When monoclinic NaSmP$_{2}$S$_{6}$ [P2$_{1}$/c, no. 14] is calculated with r2SCAN-L, the lattice constant a is 11.696 Å, the b-axis lattice constant is 7.341 Å, the c is 11.096 Å and the lattice angle β is 111.86 °.

We ran PBE0 on cubic diamond (C) and found that its shear modulus of a randomly oriented polycrystal is 564 GPa, its effective isotropic Young modulus Y is 1209 GPa, its polycrystalline Poisson's ratio ν is 0.0721, its elastic constant C$_{11}$ is 1139 GPa, its elastic constant C$_{12}$ is 137 GPa and its elastic constant C$_{13}$ is 137 GPa. Measurements on it find a shear modulus of 535.7 GPa (295 K, Voigt-Reuss-Hill average of measured elastic constants), a Young's modulus of 1141 GPa (diamond, natural diamond), a Poisson's ratio of 0.07 (diamond, indenter), a C11 of 1076 GPa (diamond, 300 K) and a C12 of 125.2 GPa (diamond).

We ran PBE+D3 on trigonal Na$_{2}$SO$_{3}$ [P$\bar{3}$, no. 147] and found that its formation energy per atom is -1.75 eV/atom. In experiments on it, the formation enthalpy is -1100.8 kJ/mol (298 K).

We ran PET-OMat, harmonic, on a structure that the potential relaxed and DFT didn't on monoclinic KEuGeS$_{4}$ [P2$_{1}$, no. 4] (remark: without LO-TO splitting) and found that its maximum zone-center phonon frequency (no LO-TO splitting) is 383 cm-1.